According to PBE, SnZnCdO4 (space group Pmc21) (at 16 GPa) (remark: doubtful) has a hole eff. mass (directional harmonic avg.) of 2.277 m₀.

At the HSE06@PBE level, HgBaGeSe4 (space group Ama2) shows a theoretical minimum direct band gap of 2.220 eV. When HgBaGeSe4 (Ama2) is measured, the band gap is 2.49 eV (powder).

At the PBE level, cubic aluminium phosphide shows a cell volume per atom of 20.9 Å³/atom.

According to SevenNet-l3i5+D3(BJ) (machine-learned potential), LiNa3S4 (space group P-3m1) (+2.4% biaxial strain in the (0001) plane) has a cell volume per atom of 20.1 Å³/atom.

According to PBEsol, GeO2 (space group C2/c) has a lowest ω_opt(Γ) (< 0 if imaginary) of -33.66 cm-1, an average high-frequency dielectric constant of 2.840 and a mean long-wavelength refractive index of 1.685. Experiment gives GeO2 (P42/mnm) an electronic permittivity of 4.4 (along c). Experiment gives GeO2 (quartz, P3121) a refractive index of 1.735.

According to r²SCAN, NiCo2FeB4 (space group Pm) (remark: doubtful) has a near-Fermi-level density of states (DOS, window half-width ≈ 0.2 eV) of 0.204 states/eV per atom.

According to PBEsol, PbZrO3 (lead zirconium oxide) (space group Amm2) (-1% uniaxial strain along [010]) has a hole eff. mass (directional harmonic avg.) of 0.582 m₀.

At the r²SCAN level, Nb4As3P (space group Cm) shows a near-Fermi-level density of states (DOS, window half-width ≈ 0.4 eV) of 0.240 states/eV per atom.

According to PET-MAD-S 1.6 (machine-learned potential), NiCu2O3 (space group P42/mmc) (+1.2% uniaxial strain along [110]) has an energy relative to the unstrained structure of 0.249 meV atom⁻¹ and a uniaxial stress (tension positive) of 0.615 GPa.

According to MACE-MPA-0 (machine-learned potential), Lu2Si2O7 (lutetium disilicate) (space group Fd-3m) has a polycrystalline longitudinal elastic wave velocity v_l of 6.967 km s⁻¹, a transverse acoustic velocity v_T in polycrystalline form of 3.892 km s⁻¹ and a Debye temperature (elastic) of 601.0 K.

At the PBEsol level, GaCuSTe (space group R3m) (+2% uniaxial strain along [0001], other dimensions held) (remark: doubtful: the gap is so narrow that the bands may be crossed or inverted) shows a theoretical minimum direct band gap of 0.374 eV.

At the PBE level, Sn5Co6Dy3 (space group Immm) shows a unit-cell parameter a of 4.301 angstrom, a b-axis lattice constant of 9.688 angstrom and a unit-cell parameter c of 12.36 angstrom. When Sn5Co6Dy3 (Immm) is measured, a = 4.303 Å (polycrystal, X-ray diffraction, on the paper's own axes).

At the WC level, Li2CdPb (space group Fm-3m) shows a near-Fermi-level density of states (DOS, window half-width ≈ 0.2 eV) of 0.341 states/eV per atom and an average Fermi velocity of 10.45 10⁵ m/s.

At the LDA level, rock-salt SnS (space group Fm-3m) shows a cell volume per atom of 23.1 Å³/atom. In the lab, SnS (Fm-3m) shows a volume of 24.39 Å³/atom (diffraction).

At the SevenNet-l3i5+D3(BJ) (machine-learned potential) level, Zn4CdMgO6 (space group Cm) shows a cell volume per atom of 12.8 Å³/atom.

According to PBEsol, PdMnF4 (space group Cmmm) (spins alternating (010) planes) has a magnetic moment of 0.00 μB/atom.

According to PBE, cubic SrTiO3 (space group Pm-3m) (-1.6% uniaxial strain along [111]) has an energy relative to the unstrained structure of 2.808 meV atom⁻¹ and a uniaxial stress (tension positive) of -4.492 GPa.

According to AM05, Pt2CoSi6 (space group I4/mmm) (+6.75% shear strain between [100] and [001]) has a near-Fermi-level density of states (DOS, window half-width ≈ 0.2 eV) of 0.175 states/eV per atom, an energy relative to the unstrained structure of 12.74 meV atom⁻¹ and a τ of 4.173 GPa.

According to MACE-MPA-0 (machine-learned potential), SnHfS4 (space group Cmmm) (-2.4% biaxial strain in the (001) plane) has a cell volume per atom of 22.4 Å³/atom.

According to WC, CoAu2InSn (space group P3m1) has a theoretical bandgap of 0.00 eV.

According to PBE, In8MnCa2 (space group P4/mmm) has a cell volume per atom of 25.4 Å³/atom.

At the PBE level, Hf2Zr3Se10 (space group C2/m) (-0.75% uniaxial strain along [010]) shows a d_max from Hf to its first coordination shell of 3.014 angstrom and an average Poisson strain of 0.428 %.

According to MACE-MPA-0 (machine-learned potential), Nb (niobium metal) (space group I4/mmm) has a max. Γ phonon freq. (computed cell) of 161.7 cm-1.

At the PET-OMAD-S (machine-learned potential) level, InGaN2 (space group P4/nmm) shows a modulus of rigidity (Hill average) of 86.73 GPa, a Young's modulus (Voigt–Reuss–Hill average) of 224.0 GPa, an elastic constant C11 of 363.1 GPa, an elastic constant C12 of 54.30 GPa, an elastic constant C13 of 125.8 GPa and an elastic constant C33 of 274.4 GPa.

According to PBE0@PBE, Cs2FI (space group R-3m) (at 6 GPa) has a theoretical bandgap of 5.17 eV.

At the r²SCAN+D3(BJ) level, 2H-copper(I) gallium oxide (+1% biaxial strain in the (0001) plane) shows a cell volume per atom of 10.9 Å³/atom. In the lab, unstrained CuGaO2 (R-3m) shows a volume of 11.32 Å³/atom (diffraction).

According to vdW-DF-cx, layered lithium cobaltate has a lowest ω_opt(Γ) (< 0 if imaginary) of 278.9 cm-1.

According to r²SCAN, MnB2 (manganese diboride) (space group P6/mmm) (at 20 GPa) has a magnetic moment of 0.00 μB/atom. As measured, MnB2 (AlB2 type, P6/mmm) at ambient pressure has a saturation moment per atom of 0.0833 μB (bulk magnetic measurements).

According to LDA, Mo3WS8 (space group P-6m2) (-1.5% uniaxial strain along [11-20]) has a theoretical bandgap of 0.72 eV.

According to PBEsol, marcasite-type RuP2 (space group Pnnm) (+1% uniaxial strain along [100]) has a cell volume per atom of 14.4 Å³/atom. As measured, unstrained RuP2 (Pnnm) has a volume of 14.42 Å³/atom (diffraction).

At the GLLB-SC level, Sn2GeSeTe2 (space group P3m1) (-0.5% biaxial strain in the (0001) plane) (remark: doubtful) shows a hole eff. mass (directional harmonic avg.) of 0.093 m₀.

At the MS2 level, Ta2Se5 (space group Cmmm) shows a near-Fermi-level density of states (DOS, window half-width ≈ 0.2 eV) of 0.591 states/eV per atom.